First-principles data

HSE06 predicts that Gd2O2Se [P-3m1] has a computed Eg of 3.20 eV. Experiment gives it a band gap of 3.6 eV (powder).
r2SCAN predicts that YbNiGa4 [Cmcm] has a ρλ product along the least favorable axis of 31.0 ×10⁻¹⁶ Ω m².
r2SCAN+rVV10 gives Y6Sb2TeSe3 [C2/m] a mean Bader atomic volume of yttrium of 16.6 Å³, a mean Bader atomic volume of antimony of 40.2 Å³, a mean Bader atomic volume of tellurium of 39.5 Å³ and a mean Bader atomic volume of selenium of 32.6 Å³.
r2SCAN+rVV10 gives Cs3K3CaBr8 [R-3m] a cesium electric field gradient (Vzz) of -7.63 ×10²¹ V/m², a η of the EFG at Cs of 0.22, a Cs NQCC (absolute value) of 0.633 MHz, a highest nuclear quadrupole resonance frequency of cesium of 0.135 MHz, a potassium electric field gradient (Vzz) of 0.95 ×10²¹ V/m² and a η of the EFG at K of 0.36.
r2SCAN predicts that Y2TaRu5Si2 [P4/mbm] has a Si 3p electron count per atom (filled states) of 2.6 and an occupied Si 3p band center relative to the Fermi level of -4.02 eV.
r2SCAN+rVV10 predicts that C5H10F2N2 [C2/c] has a F 2p electron count per atom (filled states) of 5.3 and a barycentre of the filled part of the F 2p band referenced to the valence band edge Ev of -5.48 eV.
r2SCAN predicts that PuO(AsO4) [C2/c] has a valence-band hole effective mass at an angle of 19° to c of 6.5 m₀, a hole effective mass along the b axis of 11 m₀ and a m* of holes at 19° from the normal to (100) of 14 m₀.
r2SCAN gives Ti8In [I4/mmm] (remark: With all its spins parallel, the crystal lies 1.8 meV per spin above this order in r2SCAN, which is far less than in the model. So its spins don't follow the model, and none of these values can be relied on) a Weiss constant θ of -69 K.
r2SCAN gives CdTa(BF4)F6 [P21/c] a DOS effective mass md* of the conduction band of 18 m₀, an effective density of states for electrons at T = 300 K of 2e+21 cm^-3, an energy difference between the first and second conduction bands of 0.00 eV, a mh* of 35 m₀, an effective hole mass for density of states calculations of 16 m₀ and an effective density of states for holes at T = 300 K of 1.6e+21 cm^-3.
r2SCAN predicts that Sc3Ni4Ge2Si2 [Immm] has a mean Bader atomic volume of scandium of 10.6 Å³, a mean Bader atomic volume of nickel of 14.1 Å³, a mean Bader atomic volume of germanium of 16.4 Å³ and a mean Bader atomic volume of silicon of 19.9 Å³.
HSE06 predicts that YMg2Cr3S8 [R-3m] has a computed Eg of 2.55 eV.
r2SCAN+U predicts that magnesioferrite (MgFe2O4) has an average electron effective mass of 2.50 m₀.
r2SCAN gives BaRh2Si2 [Fddd] an atomic volume of 20.6 A^3/atom.
r2SCAN+rVV10 shifted to the HSE06 gap gives KGdSe4 [P4/nbm] a n(0) of 2.61, an ε_inf of 6.83, a 589 nm refractive index of 2.92, a zero-frequency electronic birefringence Δn(0) of 0.567, a birefringence value (Δn) at λ = 589 nm of 0.801 and an E_onset (direct absorption, α = 1/μm) of 2.34 eV.
r2SCAN shifted to the HSE06 gap predicts that Sr2OsO6 [P21/c] has a refractive index at 589 nm in a direction 15° from the a axis of 2.54, a refractive index (589 nm, 47° from c) of 2.57 and an index of refraction for b-polarized light (589 nm) of 2.59.
r2SCAN predicts that oP10-CrB4 has a modulus of elasticity in shear of 281 GPa, an elastic modulus of 632 GPa, a Poisson ratio (ν) of 0.13, a calculated density of 4.34 g/cm^3, a bulk modulus (K) of 275 GPa and a universal elastic anisotropy index of 0.22. In the lab, it shows a density of 4.25 g/cm³ (theoretical density) and a bulk modulus of 232 GPa.
r2SCAN+rVV10 gives Hg2UCl5 [I4/mmm] a U spin moment magnitude (with SOC) of 1.44 Bohr magnetons and a total spin mag. moment incl. SO coupling of 1.50 μB per formula unit.
r2SCAN predicts that CeZnPN [R-3m] has a formation energy of -1.18 eV atom⁻¹.
r2SCAN gives SrAg4In6 [P-6m2] a stiffness coefficient c11 of 75.5 GPa, a stiffness coefficient c12 of 57.4 GPa, a stiffness coefficient c13 of 45.6 GPa, a stiffness coefficient c33 of 81.0 GPa and a stiffness coefficient c44 of 19.0 GPa.
r2SCAN gives Gd6CrSi2S14 [P1] a largest sphere-integrated spin magnetic moment of 6.97 Bohr magnetons.
r2SCAN gives FrK2Yb(PO4)2 [P-3m1] a formation energy of -2.72 eV atom⁻¹.
r2SCAN+rVV10 predicts that the 237Np Mössbauer spectrum of NaCuNpCl6 [P-31c] has a Np isomer shift δ (vs. NpAl2) of -3 mm/s.
r2SCAN gives Cs3KHg2F9 [P-3m1] a Hg spin moment magnitude (with SOC) of 0.17 Bohr magnetons and a total spin mag. moment incl. SO coupling of 0.97 μB per formula unit.
r2SCAN predicts that Zr5Nb [P-62m] has a niobium electric field gradient (Vzz) of 1.98 ×10²¹ V/m², a η of the EFG at Nb of 0.00, a Nb NQCC (absolute value) of 15.4 MHz and a highest nuclear quadrupole resonance frequency of niobium of 2.56 MHz.